| formula | symmetry | system | method | remark | result | observed |
|---|---|---|---|---|---|---|
| rhombohedral ordered Ba0.5Ca0.5 | R-3m | Sr_Ca center, on 1 of 16 sublattice sites | r2SCAN+SOC | doubtful: it includes the strain energy of another functional's geometry | ΔE_sub -0.1 eV | - |
| orthorhombic RbCu2VS4 | Ama2 | Te_S center (next to 2 Cu and 1 V), on 1 of 16 sublattice sites | HSE06 | - | computed largest Eg near the Fermi energy 2.061 eV; computed E_gap (HOMO-LUMO) 2.061 eV | undoped RbCu2VS4 (Ama2): band gap = 1.45 eV (optical measurement) |
| Mn3FeAl4 | P4/mmm | - | WC | - | electronic density of states near the Fermi level (within about 0.4 eV) 0.833 states/eV per atom; electron spin polarization in an energy window around EF -40.57 %; largest local magnetic moment (spin contribution) 2.030 μ_B | - |
| monoclinic ordered W0.25Mo0.75S1.75Te0.25 | Pm | neutral Te_i center, cell size N_atoms = 24 | HSE06+D3(BJ) | doubtful: the cells may differ in a second way, such as a distortion that only some of them made, so their differences needn't come from the stated change | computed largest Eg near the Fermi energy 0.654 eV; computed E_gap (HOMO-LUMO) 0.654 eV | - |
| YAgS2 | - | thin (001)-oriented layer, approximately 12 Å thick, indexed in the unit cell of the ordered structure | LDA | - | computed E_gap 1.7 eV | - |
| Mn2Rh3Ge | - | thin (010)-oriented layer, ≈13-Å-thick layer with the outermost Mn substituted by Re, indices in the ordered crystal's lattice basis | PBEsol | doubtful | average nearest-neighbour interatomic distance 2.559 Å; thickness d from the bottommost to the topmost atom 11.04 Å; distance from a substituent to the closest unsubstituted atom of the slab 2.526 Å | - |
| tetragonal BaCa2Mg | P4/mmm | (110) surface, thickness t = 11.1 Å | MS-PBEl | doubtful: it includes the strain energy of another functional's geometry | E_surf 0.4 J m-2 | - |
| rhombohedral ZnAlAsS | R3m | - | HSE06 | - | volume per atom 21 Å³/atom | - |
| orthorhombic Cu2GeS3 | Imm2 | Rh_Ge center, on 1 of 5 sublattice sites | HSEsol | - | electronic density of states near the Fermi level (within about 0.4 eV) 0.132 states/eV per atom | - |
| orthorhombic Hf5ZrFeSn2 | Amm2 | - | HSE06 | - | electronic density of states near the Fermi level (within about 0.4 eV) 0.589 states/eV per atom; mixing enthalpy with respect to P-62m Zr6FeSn2 and P-62m Hf6FeSn2 9.966 meV/atom | - |
| Bi2SbGaTe6 | - | 2D form | optPBE-vdW | - | electron affinity (EA) 5.1 eV | - |
| tetragonal SrPd2ZnGa | I-4m2 | neutral V_Pd center, 25-atom cell, chemical potentials of the pure elements | optB88-vdW | doubtful: it includes the strain energy of another functional's geometry | E_form 1.4 eV | - |